tetragonal zircon BiO4V by r2SCAN => low-frequency dielectric constant 51; vs experimental value: BiO4V (C2/c): static permittivity = 68 (polycrystal, microwave measurement at 5 GHz)
Nb3Ti (No. 63) by r2SCAN => cell volume per atom 18 Å³/atom
Ba2FN (No. 141) by r²SCAN+rVV10 => cell volume per atom 23 Å³/atom
LiN2Re (No. 194) by r2SCAN => net spin moment 0.0 μ_B/atom
GeLaPt (No. 109) by r²SCAN+rVV10 => net spin moment 0.0 μ_B/atom
B4IrV3 (No. 187) by r2SCAN => density ρ 8.62 g/cm3, signed distance to the hull of all other phases (positive above) 98 meV/atom, E_coh per atom 6.44 eV per atom, N(EF) 0.43 per eV per atom
CsHSrTe (No. 187), element: Sr by PBEsol, harmonic => 1D u_rms (Sr, 298 K, PBEsol) 0.132 Å
Ba2O(CN2) (R-3m) by HSE06+D3 => formation energy from the elements -1.5 eV per atom